crystal	symmetry	system	theory	magnetic moment per atom [μB/atom]	observed
MnFe2Si (manganese iron silicide)	Fm-3m, no. 225	-	LDA	0.75	saturation moment per atom = 0.65 μB (magnetization)
Ni2OTe	P3m1, no. 156	on the lattice of Mn2OTe	PBE	0.45	-
NaMnF4 (sodium manganese fluoride)	P21/c, no. 14	-	PBE	0.67	-
CaLaCr2O6 (calcium lanthanum chromium oxide)	Pc, no. 7	-	PBE+U	0.10	-
Gd3ZnC (gadolinium zinc carbide)	Pm-3m, no. 221	-	PBE	4.49	-
NaLaCrO4 (sodium lanthanum chromium oxide)	P4/nmm, no. 129	-	PBE+U	0.29	-
Fe2SnBi3O8 (iron tin bismuth oxide)	Ama2, no. 40	-	PBE+U	0.07	-
Co-Pt-Ni compound CoPtNi2	Pmmm, no. 47	-	WC	0.83	-
Fe-Pd compound Fe3Pd	P-6m2, no. 187	-	PW91	2.10	-
rhombohedral chromium(III) chloride	-	-2.25% uniaxial strain along [11-20], other dimensions held	rVV10	0.75	unstrained CrCl3 (rhombohedral low-temperature phase, R-3): saturation moment per atom = 0.75 μB (in a saturating field, 2 K, magnetization)
Cr2Na3SbO6	C2/m, no. 12	-	PBE+U	0.00	-
Pb2SnRuO6 (lead tin ruthenium oxide)	P4/mmm, no. 123	at 12 GPa	r2SCAN	0.20	-
LaMnO3	Pm-3m	-	PBEsol	0.68	-
TlMnNiF6	Imma	-	r2SCAN	0.22	-
NbFeCaPbO6	F-43m, no. 216	-	WC	0.10	-
cubic elpasolite CrKRb2F6	-	-	r2SCAN	0.30	-